Computed values

sinoite (disilicon dinitride oxide), +2% (001) biaxial strain; PBE+D3(BJ); V/N 12 Å³/atom; vs lab value: unstrained Si2N2O (Cmc21): volume 11.81 Å³/atom (diffraction)
NiCoSi4 [R-3m, No. 166]; MACE-MPA-0 (machine-learned potential); V/N 13 Å³/atom
Cu5NiSn2 [Pmm2]; DFT (r2SCAN); V/N 14 Å³/atom
rock-salt cadmium(II) sulfide [Fm-3m, No. 225]; DFT-PBE; V/N 21 Å³/atom; vs lab value: CdS (F-43m): volume 24.81 Å³/atom (diffraction)
ordered InP0.6As0.4 [R3m, No. 160]; GFN1-xTB (tight binding); V/N 27 Å³/atom
CdHgS2 [P-4m2]; DFT-PBEsol; V/N 25 Å³/atom
RhCuAl2 [C2/m, No. 12]; DFT (r2SCAN); V/N 14 Å³/atom
ordered PbS0.2Se0.8 [I4/mmm, No. 139], -2.25% (110) biaxial strain; GFN1-xTB (tight binding); V/N 24 Å³/atom
CuSbS2O8 [Pm, No. 6], -0.8% (001) biaxial strain; DFT-PBEsol; V/N 13 Å³/atom
ReSSe [P63mc]; PBE+D3(BJ); V/N 18 Å³/atom
Cd2ZnS2Se [Imm2, No. 44]; PET-OMat-S (machine-learned potential); V/N 25 Å³/atom
Ti3NbB4 [Pm], -3.6% biaxial strain in the (010) plane; MACE-MPA-0 (machine-learned potential); V/N 10 Å³/atom
calcium dichloride [R-3m, No. 166]; r²SCAN+D3(BJ)-ATM; V/N 27 Å³/atom; vs lab value: CaCl2 (Pnnm): volume 28.09 Å³/atom (diffraction)
ordered Sn0.125Si0.875 [Cm, No. 8]; MACE-MPA-0 (machine-learned potential); V/N 22 Å³/atom
Na2NiO2 [Immm], +1% uniaxial strain along [100]; PET-MAD-S 1.6 (machine-learned potential); V/N 12 Å³/atom; vs lab value: unstrained Na2NiO2 (Cmc21): volume 11.84 Å³/atom (diffraction)
V3Al [Pm-3n]; DFT-PBE; V/N 14 Å³/atom
ordered Mg0.5Cd0.5Te [P-4m2, No. 115], ε_[001] = -2.4%, uniaxial; PET-OMat-S (machine-learned potential); V/N 35 Å³/atom
fcc cobalt metal, initial structure: Fmmm; MEAM (force field); V/N 11 Å³/atom; vs lab value: volume 11.17 Å³/atom (diffraction)
Na2CO3 [C2/m], +1% uniaxial strain along [001]; PET-OMat-S (machine-learned potential); V/N 12 Å³/atom; vs lab value: unstrained Na2CO3 (C2/m): volume 11.52 Å³/atom (diffraction)
ZrNbCN [P4/mmm], -0.5% uniaxial strain along [001]; vdW-DF-cx; V/N 12 Å³/atom
B4NPSb2 [R3m, No. 160], P = 1 GPa; DFT-PBEsol; V/N 13 Å³/atom
cobaltous oxide [R-3m, No. 166]; DFT-PBEsol; V/N 9 Å³/atom; vs lab value: CoO (Fm-3m): volume 9.71 Å³/atom (diffraction)
Cs2NaSbCl6 double perovskite [Fm-3m]; DFT-PBE; V/N 33 Å³/atom
Zr3Fe4Sb2 [P-62m], at 6 GPa; DFT-PBEsol; V/N 16 Å³/atom